Calculated properties

At the r2SCAN level, AgMgPt₆ (Fm3̄m) shows an electron-phonon interaction constant lambda of 0.444 and an electronic mean free path at T = 300 K of 8.422 nm.
At the PBEsol level, MgScTa (P3m1) (remark: doubtful: two programs disagree under PBEsol) shows an electron-phonon interaction constant lambda of 0.468.
According to r2SCAN, IrV (Cmcm) (remark: doubtful) has an electron-phonon interaction constant lambda of 0.308 and an electronic mean free path at T = 300 K of 12.75 nm.
At the PBEsol level, AuLi₂Si (F4̄3m) (on the lattice of Li2AuGe) shows an electron-phonon interaction constant lambda of 0.513 and an electronic mean free path at T = 300 K of 8.485 nm.
At the r2SCAN level, CuNiScSn (F4̄3m) shows an electron-phonon interaction constant lambda of 0.315 and an electronic mean free path at T = 300 K of 6.689 nm.
According to r2SCAN, Cu₂Rh (Immm) has an electron-phonon interaction constant lambda of 0.273 and an electronic mean free path at T = 300 K of 9.476 nm.
At the PBEsol level, NiPdSi₂ (Pmc2₁) shows an electron-phonon interaction constant lambda of 0.285 and an electronic mean free path at T = 300 K of 10.89 nm.
According to r2SCAN, BaGa₄Sr (F4̄3m) has an electron-phonon interaction constant lambda of 1.155 and an electronic mean free path at T = 300 K of 3.043 nm.
At the r2SCAN level, B₂NbV (Pmc2₁) shows an electron-phonon interaction constant lambda of 0.189 and an electronic mean free path at T = 300 K of 13.66 nm.
At the r2SCAN level, MoZr₃ (Cmmm) (on the lattice of Ta3Mo) shows an electron-phonon interaction constant lambda of 1.041 and an electronic mean free path at T = 300 K of 2.465 nm.
At the PBEsol level, GeSiTa (C2/c) shows an electron-phonon interaction constant lambda of 0.474 and an electronic mean free path at T = 300 K of 6.373 nm.
At the r2SCAN level, CN₂Ta₂V₄ (C2) (on the lattice of Ta2Nb4CN2) shows an electron-phonon interaction constant lambda of 0.571 and an electronic mean free path at T = 300 K of 2.409 nm.
At the PBEsol level, RuB2-type osmium diboride (at 3 GPa) shows an electron-phonon interaction constant lambda of 0.462 and an electronic mean free path at T = 300 K of 6.829 nm. Experimentally, OsB2 (Pmmn) at ambient pressure has an electron–phonon coupling constant of 0.5 (by McMillan's formula, inverted McMillan formula).
According to PBEsol, CaYIr4 (F-43m) (remark: doubtful) has an electron-phonon interaction constant lambda of 1.544 and an electronic mean free path at T = 300 K of 1.427 nm.
According to r2SCAN, Mo₂NiPt (Pmm2) (on the lattice of Mo2PtAg) has an electron-phonon interaction constant lambda of 0.518 and an electronic mean free path at T = 300 K of 3.279 nm.
According to r2SCAN, GeTiV (Pmm2) has an electron-phonon interaction constant lambda of 0.292 and an electronic mean free path at T = 300 K of 5.492 nm.